Computed values

formula; symmetry; case; functional; DMFT bandgap Eg in the PM phase [eV]; correlation-induced mass enhancement calculated with DMFT; DMFT Sommerfeld coefficient per mole of formula units [mJ/(mol K²)]; maximum persistent local moment μ_loc (one Cartesian component, paramagnetic DMFT) [Bohr magnetons]; largest equal-time local moment along one axis in DMFT [Bohr magnetons]; measured
Sr2CoRh; #160; double counting: fixed, bands: pbesol, kelvin: 300; PBEsol+DMFT at 300 K with a fixed double counting, paramagnetic; 0.0; 3.46; 57.7; 1.08; 1.68; -
V2CrNi; #131; double counting: fixed, bands: pbesol, kelvin: 600; PBEsol+DMFT at 600 K with a fixed double counting, paramagnetic; 0.0; 1.55; 32.9; 0.82; 2.19; -
FeGe2; #123; double counting: fixed, bands: pbesol, kelvin: 600; PBEsol+DMFT at 600 K with a fixed double counting, paramagnetic; 0.0; 1.60; 7.1; 0.40; 1.71; FeGe2 (I4/mcm): band gap 0 eV (metallic, no gap)
La12Ni7; #204; double counting: fixed, bands: pbesol, kelvin: 600; PBEsol+DMFT at 600 K with a fixed double counting, paramagnetic; 0.0; 1.07; 53.1; 0.10; 1.02; -
Cr2CAs; P63/mmc; double counting: fixed, bands: pbesol, kelvin: 600; PBEsol+DMFT at 600 K with a fixed double counting, paramagnetic; 0.0; 2.38; 33.5; 1.03; 2.20; -